Simulation summary

Within r2SCAN+rVV10, orthorhombic GeS (Pnma) is found to have a volume of 21.1 Å³ per atom. In the lab, GeS (Pnma) shows a volume of 20.48 Å³/atom (diffraction).
Within hybrid DFT (HSE06), Cd8GaSi (P1) is found to have a volume of 22.0 Å³ per atom.
Ba5YC6 (C2/m) (at 2 GPa) was studied in DFT-PBEsol, where its volume equals 21.3 Å³ per atom.
Within PET-OMAD-S (machine-learned potential), PtSi4 (Ccce) is found to have a volume of 15.1 Å³ per atom.
Ga2SSeTe (Cm) was studied in vdW-DF2, where its volume equals 29.5 Å³ per atom.
Within DFT-PBEsol, strontium nickel arsenide (Sr₄Ni₃As) (Pmm2) is found to have a volume of 25.3 Å³ per atom.
Within DFT (r2SCAN), titanium manganese germanide (TiMn₅Ge₂) (P4̄m2) (at 12 GPa) (remark: doubtful) is found to have a volume of 11.8 Å³ per atom.
intermetallic MnCo₂ (Fd3̄m) was studied in PET-OMat-S (machine-learned potential), where its volume equals 12.3 Å³ per atom.
Within CHGNet 0.3.0 (machine-learned potential), intermetallic FeCo₇ (Fm3̄m) (-1% biaxial strain in the (001) plane) is found to have a volume of 10.8 Å³ per atom.
rubidium magnesium arsenide (RbMgAs) (P4/nmm) was studied in rSCAN, where its volume equals 28.7 Å³ per atom.
platinum ruthenium nickel silicide (PtRuNiSi₃) (Pm) was studied in DFT (r2SCAN), where its volume equals 13.0 Å³ per atom.
rock-salt SrO (Fm-3m) was studied in MACE-MPA-0 (machine-learned potential), where its volume equals 17.6 Å³ per atom. Measurements on it find a volume of 17.19 Å³/atom (298 K, diffraction).
Within DFT (r2SCAN), barium tin sulfide (BaSn₃S₄) (Cmmm) is found to have a volume of 26.8 Å³ per atom.
C6H14N4O4Se2 (P-1) was studied in r2SCAN+D3(BJ)-ATM, where its volume equals 10.7 Å³ per atom.
Within rMS-RPBEl, hafnium chromium nitride (HfCrN) (P4/nmm) is found to have a volume of 11.8 Å³ per atom.
Within DFT-PBEsol, GeBi₂S₂Te₂ (Imm2) is found to have a volume of 29.0 Å³ per atom.